First-principles data

Formula  Space group  System  Theory  Remark  Result  experiment
intermetallic Ce$_{2}$PdIn$_{8}$  P4/mmm, No. 123  at 2 GPa  PBEsol  -  lattice parameter a 4.612 Å; cell length c 11.92 Å; ρ 8.548 g/cm3; mean NN distance 2.995 Å; smallest first-neighbour distance of cerium 3.182 Å; longest Ce bond length in the first coordination shell 3.687 Å  Ce2PdIn8 (P4/mmm) at ambient pressure: a = 4.695, c = 12.21 Å (powder X-ray diffraction)
intermetallic V$_{8}$Ta  I4/mmm, No. 139  -0.75% biaxial strain in the (001) plane  PBEsol  -  electronic density of states near the Fermi level (within about 0.2 eV) 1.627 states/eV per atom; total energy per atom referenced to zero strain 1.520 meV atom⁻¹; ⟨σ$_{∥}$⟩ (tension positive) -2.268 GPa  -
uranium gold arsenide (UAuAs$_{2}$)  P4/nmm, No. 129  -  PET-OMat-S (machine-learned potential)  -  elastic constant C$_{44}$ 5.26 GPa; Poisson's ratio (Voigt–Reuss–Hill average) 0.409  -
Hg$_{3}$Mn$_{3}$Se$_{2}$Te$_{4}$  P3m1, No. 156  -  SevenNet-0 (machine-learned potential)  -  elastic constant C$_{44}$ 6.31 GPa; Poisson's ratio (Voigt–Reuss–Hill average) 0.411; aggregate compressional wave velocity V$_{P}$ 2.792 km s⁻¹; transverse elastic wave velocity in the polycrystal 1.084 km s⁻¹; elastic Debye temperature θ$_{D}$ 114.5 K  -
Sn$_{2}$Ge$_{3}$C  Cm, No. 8  -  SevenNet-0 (machine-learned potential)  doubtful: it relaxed to a cell whose proportions differ from the given one's by over 8%  mean atomic volume 22.5 Å³ per atom  -
strontium calcium zinc phosphide (SrCaZnP$_{2}$)  Cmc2$_{1}$, No. 36  -3% biaxial strain in the (001) plane  PBEsol  -  total energy per atom referenced to zero strain 16.12 meV atom⁻¹; ⟨σ$_{∥}$⟩ (tension positive) -3.835 GPa  -
CaF2-type platinum dialuminide  -  -1% uniaxial strain along [111]  WC  -  electronic density of states near the Fermi level (within about 0.2 eV) 0.390 states/eV per atom; average band velocity magnitude at E$_{F}$ 10.02 10⁵ m/s  -
indium gallium arsenide (In$_{3}$Ga$_{5}$As$_{8}$)  R3m, No. 160  R3m order with 25% unlike pairs  r2SCAN  -  formation enthalpy -0.40 eV atom⁻¹  -
Rb$_{4}$ZnCdGeSn  Cm, No. 8  Cm order with 100% unlike pairs  PBEsol  -  mean atomic volume 37.0 Å³ per atom  -
intermetallic YNi$_{2}$Ga  P6$_{3}$/mmc, No. 194  -3% biaxial strain in the (0001) plane  PBEsol  -  mean atomic volume 15.3 Å³ per atom  -
intermetallic LaNiBi  P6$_{3}$/mmc, No. 194  -  LDA  -  electronic density of states near the Fermi level (within about 0.2 eV) 0.529 states/eV per atom  -
Ag3NbSeTe3  Ima2  Cm order with 42% unlike pairs  MACE-MPA-0 (machine-learned potential)  -  mean atomic volume 33.1 Å³ per atom  -
YNi3  R-3m  -  r2SCAN  -  formation enthalpy -0.36 eV atom⁻¹  -
intermetallic WAg  Pm-3m, No. 221  at 6 GPa  r2SCAN  without LO-TO splitting  ω$_{max}$(Γ) 169 1/cm  -
Zr$_{5}$Se$_{6}$Te$_{4}$  P-3m1, No. 164  +1% biaxial strain in the (0001) plane, other dimensions held  r2SCAN  -  electronic density of states near the Fermi level (within about 0.4 eV) 0.234 states/eV per atom  -
SrCu6F8  R-3  -  HSE06  -  calculated smallest valence-to-conduction band gap at the same k-point 1.964 eV  -
lanthanum manganese aluminum carbide (La$_{2}$Mn$_{2}$Al$_{2}$C)  C2/m, No. 12  spins ferromagnetic  BEEF-vdW  -  calculated band gap 0.00 eV  -
intermetallic Nb$_{2}$Ru  P-3m1, No. 164  -  LDA  doubtful: it includes the strain energy of another functional's geometry  formation enthalpy -0.20 eV atom⁻¹  -
Y2ZnIn  Fm-3m  -  PBEsol  -  electronic density of states near the Fermi level (within about 0.2 eV) 0.732 states/eV per atom; average band velocity magnitude at E$_{F}$ 3.102 10⁵ m/s; ΔE relative to P4/mmm 14.99 meV atom⁻¹  -
lead iron bismuth oxide (Pb$_{2}$FeBiO$_{6}$)  Fm-3m, No. 225  -  MACE-MPA-0 (machine-learned potential)  without LO-TO splitting  ω$_{max}$(Γ) 644 1/cm  -
boron monoselenide  Fmm2, No. 42  -  RPA@r²SCAN  -  ΔE relative to R3m 3.62 meV atom⁻¹  -
intermetallic Cd$_{3}$LaZr$_{2}$  P4/mmm, No. 123  on the lattice of Mg3LaZr2  WC  -  electronic density of states near the Fermi level (within about 0.2 eV) 1.091 states/eV per atom  -
intermetallic Fe$_{7}$Pb  I4/mmm, No. 139  -  r2SCAN  -  magnetization M 2.33 Bohr magnetons per atom  -
bismuth ferrite  P4mm, No. 99  +3% uniaxial strain along [100], other dimensions held  optB88-vdW  -  largest atomic spin magnetic moment 3.707 μB  BiFeO3 (R3c): ordered moment 3.9 μB (for Fe, give or take 0.2, including the spin that spreads onto neighbouring oxygen, at 5 K, by inelastic neutron scattering, on a single crystal)
PbSi5Ge6  P3m1  at 1 GPa  LDA  -  electronic density of states near the Fermi level (within about 0.4 eV) 0.167 states/eV per atom  -
rubidium molybdenum tungsten chloride (Rb$_{2}$MoWCl$_{12}$)  R-3m, No. 166  +4.5% biaxial strain in the (0001) plane, other dimensions held  r2SCAN  -  magnetization M 0.12 Bohr magnetons per atom  -
AcRuCoO6  P312  -3% biaxial strain in the (10-10) plane  r2SCAN  -  cell length c 5.151 Å; ρ 7.025 g/cm3; mean NN distance 1.936 Å; smallest first-neighbour distance of ruthenium 1.913 Å; longest Ru bond length in the first coordination shell 1.931 Å; strain perpendicular to the (10-10) plane 2.911 %  -
Ni3As2O8  P-1  -  r²SCAN+rVV10  -  magnetization M 0.46 Bohr magnetons per atom  -
GaBNSb  P3m1  at 4.5 GPa  r2SCAN  -  electronic density of states near the Fermi level (within about 0.4 eV) 0.134 states/eV per atom  -
HfPo  P6$_{3}$/mmc, No. 194  -  PBEsol  doubtful  average band velocity magnitude at E$_{F}$ 4.011 10⁵ m/s  -
La$_{4}$OsRhFe$_{2}$Si$_{8}$  Cm, No. 8  +1.5% biaxial strain in the (001) plane  r2SCAN  -  mean atomic volume 18.9 Å³ per atom  -
Na$_{2}$ScPSe$_{2}$S$_{2}$  P2/m, No. 10  -  r2SCAN  -  formation enthalpy -1.15 eV atom⁻¹  -